First-principles data

compound & space group & system & method & remark & result & experiment \\
\hline
NaLiTa2O6 & R3 & - & r2SCAN & doubtful & hole mass (harmonic mean over directions) 2.244 m_e & - \\
InGaTe$_2$ & P6$_3$mc, no. 186 & two-dimensional (2D) nanosheet, 1 layer thick & PBE+D4 & doubtful & electron effective mass 0.12 m_e & - \\
Ga$_5$P$_3$As$_2$ & R3m, no. 160 & (11$\bar{2}$0) facet, d$_{slab}$ = 5.9 Å & PBE0 & - & electron affinity 4.31 eV & - \\
In$_2$CO & R3m, no. 160 & (11$\bar{2}$0) facet, d$_{slab}$ = 3.7 Å & r²SCAN+D3(BJ)-ATM & doubtful: it includes the strain energy of another functional's geometry & surface energy 0.96 J/m2 & - \\
ScPb$_2$TaO$_6$ & Pmm2, no. 25 & - & PBEsol & - & calculated widest gap near the Fermi level 2.447 eV; calculated gap between filled and empty levels 2.447 eV & - \\
α-stannous selenide & - & two-dimensional (2D) nanosheet, 1 layer thick & HSE06 & - & electron affinity 3.24 eV & SnSe (orthorhombic (GeS-type, Pnma)): electron affinity 4.03 eV ((100) face, photoemission plus optical absorption) \\
Cd$_5$SSe$_2$Te$_2$ & R3m, no. 160 & (11$\bar{2}$0) facet, d$_{slab}$ = 6.7 Å & PBEsol & - & calculated band gap 1.41 eV & - \\
SnGe$_2$SeTe$_2$ & Cm, no. 8 & (010) facet, d$_{slab}$ = 4.2 Å & PBE & - & mean distance to the nearest neighbour 2.738 Å; distance between the film's outermost nuclei 2.207 Å; shortest distance between two atoms 2.619 Å & - \\